r2SCAN run on YGaSe₂ (R-3m) (remark: without LO-TO splitting) finished: top zone-centre optical mode = 204 1/cm
HSE06 run on MgY2Rh2 (Immm), at 6 GPa (remark: without LO-TO splitting) finished: top zone-centre optical mode = 352 1/cm
r2SCAN run on WInO₄ (Cmmm), +2% biaxial strain in the (001) plane (remark: without LO-TO splitting) finished: top zone-centre optical mode = 773 1/cm
r²SCAN+D3(BJ) run on GeSnS₂Se₂ (Cm), on the lattice of ZrSnS2Se2 (remark: without LO-TO splitting) finished: top zone-centre optical mode = 315 1/cm
rVV10 run on Zr2PtS4Se2 (P3m1) (remark: without LO-TO splitting) finished: top zone-centre optical mode = 320 1/cm
PET-MAD-S 1.6 (machine-learned potential) run on Ca₃W₂N₆ (I4/mmm), -2.4% biaxial strain in the (001) plane (remark: without LO-TO splitting) finished: top zone-centre optical mode = 884 1/cm
PBEsol run on In₅Sb₃Te₃ (Pmm2) (remark: without LO-TO splitting) finished: top zone-centre optical mode = 183 1/cm
LDA run on cubic BAs (F-43m), +3% uniaxial strain along [001], other dimensions held (remark: without LO-TO splitting) finished: top zone-centre optical mode = 683 1/cm; vs experimental value: unstrained BAs (zinc blende, F-43m): highest zone-centre phonon = 698 cm⁻¹ (single crystal, 294 K, Raman spectroscopy)
r²SCAN+D3(BJ) run on VTe2 (P63mc) (remark: without LO-TO splitting) finished: top zone-centre optical mode = 267 1/cm
HSE06 run on TaVMoRu (P4mm), +1.5% biaxial strain in the (100) plane, other dimensions held (remark: without LO-TO splitting) finished: top zone-centre optical mode = 320 1/cm
PBEsol run on MgHgZn₂S₄ (R3m), +2.4% biaxial strain in the (0001) plane (remark: without LO-TO splitting) finished: top zone-centre optical mode = 364 1/cm
PBEsol run on NaLaTiO4 (P4/nmm) (remark: without LO-TO splitting) finished: top zone-centre optical mode = 893 1/cm